GaB3N3As (space group P3m1)
functional: DFT-r2SCAN
formation energy: -0.20 eV per atom

CdAsP (space group I2_12_12_1)
functional: DFT-PBEsol
volume: 23.1 Å³ per atom

Zr8Ni3Ge (space group P422)
functional: r2SCAN+rVV10
density of states within about 0.4 eV of the Fermi level: 1.146 states/eV per atom

TaNbMo2 (space group Fm-3m)
functional: DFT-PBEsol
remark: doubtful
density of states within about 0.2 eV of the Fermi level: 0.615 states/eV per atom

Pb3Nb2O8 (space group R-3m)
functional: DD-RSH-CAM
calculated band gap: 4.87 eV
observed: Pb3Nb2O8 (phase not stated): band gap 2.72 eV

SrCuAgSiSSe3 (space group P1)
functional: DFT-HSE06
calculated smallest direct gap: 1.779 eV

Cd2HgZn3O6 (space group P3m1)
functional: DFT-PBEsol
remark: without LO-TO splitting
highest zone-center phonon: 560 cm⁻¹

NaLa2CsTe4 (space group P2/m)
functional: DFT-HSE06
volume: 40.4 Å³ per atom

W2B (tungsten hemiboride) (space group I4/mcm), +1.5% uniaxial strain along [100]
functional: PET-OMAD-S (machine-learned potential)
volume: 12.2 Å³ per atom
observed: unstrained W2B (I4/mcm): volume 12.26 Å³/atom (diffraction)

MgZrIrIn (space group F-43m), +1.5% uniaxial strain along [110]
functional: DFT-PBEsol
remark: doubtful
static dielectric constant: 37.5

Au3Sn6BiSb2 (space group C2/m), -0.75% uniaxial strain along [001]
functional: DFT-r2SCAN
remark: without LO-TO splitting
highest zone-center phonon: 124 cm⁻¹

CaPb2BrCl5 (space group Cm)
functional: rVV10
electron effective mass: 0.63 electron masses

K6H4IBr (space group C2/m)
functional: DFT-PBEsol
elastic Debye temperature: 209.8 K

SnCdSe2 (space group Pmmn), on the lattice of SnZnSe2
functional: r2SCAN+rVV10
remark: doubtful
extinction coefficient at 589 nm: 1.897

BaMgCu2 (space group R-3m)
functional: PET-OMat-S (machine-learned potential)
lowest optical phonon at the zone centre (negative if imaginary): 62.92 cm⁻¹

B4N2PAs (space group P3m1)
functional: r2SCAN-L
volume: 9.3 Å³ per atom

Ba3Sr5Sn16 (space group Pm)
functional: mBEEF
remark: doubtful: it includes the strain energy of another functional's geometry
formation energy: -0.51 eV per atom

Ta3MoRu4Au4 (space group Imm2)
functional: vdW-DF-C09
remark: doubtful: it includes the strain energy of another functional's geometry
formation energy: -0.06 eV per atom

Ba2TlSbO6 (space group I4/m)
functional: DFT-PBEsol
electron effective mass: 0.36 electron masses

GaAlBAs3 (space group Imm2)
functional: DFT-r2SCAN
remark: doubtful
electron effective mass: 0.18 electron masses

ZnAl2Se4 (space group I-42m)
functional: DFT-HSE06
calculated band gap: 3.08 eV
observed: ZnAl2Se4 (I-4): band gap 3.52 eV (13 K, optical energy gap)

Ga3B2As5 (space group I-4m2), on the lattice of Al3B2As5
functional: TASK
calculated smallest direct gap: 0.853 eV

Ba2ScAuO6 (space group Fm-3m)
functional: DFT-HSE06
remark: doubtful
hole mass (harmonic mean over directions): 3.378 m_e

Mg3SSe2 (space group Immm), at 2.5 GPa
functional: DFT-HSE06
calculated band gap: 2.96 eV

TiZrTa2Ge2 (space group I4mm)
functional: r2SCAN-L
formation energy: -0.52 eV per atom

Hg2Zn3S5 (space group R3m)
functional: DFT-r2SCAN
volume: 22.0 Å³ per atom

CsPbInCl6 (space group P312), -1.6% uniaxial strain along [11-20]
functional: DFT-PBEsol
energy relative to the unstrained cell: 0.247 meV/atom
uniaxial stress, positive in tension: -0.132 GPa

stannite Cu2ZnGeS4 (space group I-42m), +2.4% uniaxial strain along [001], other dimensions held
functional: HISS
calculated smallest direct gap: 2.316 eV
energy relative to the unstrained cell: 3.630 meV/atom
uniaxial stress, positive in tension: 2.556 GPa
observed: unstrained Cu2ZnGeS4 (stannite, I-42m): band gap 2.25 eV (300 K, direct)

Ti2InC MAX phase, -0.75% uniaxial strain along [0001]
functional: PET-OMat-S (machine-learned potential)
volume: 15.1 Å³ per atom

Na3TaSe3S (space group Cm)
functional: DFT-r2SCAN
volume: 31.0 Å³ per atom

RbKH2Cl4 (space group I422)
functional: DFT (LDA)
remark: doubtful: it includes the strain energy of another functional's geometry
energy of mixing from KHCl2 and RbHCl2 in the I4/mcm structure: 4.271 meV/atom

CaScCu2Sn2 (space group P-3m1)
functional: DFT-HSE06
lowest optical phonon at the zone centre (negative if imaginary): 63.46 cm⁻¹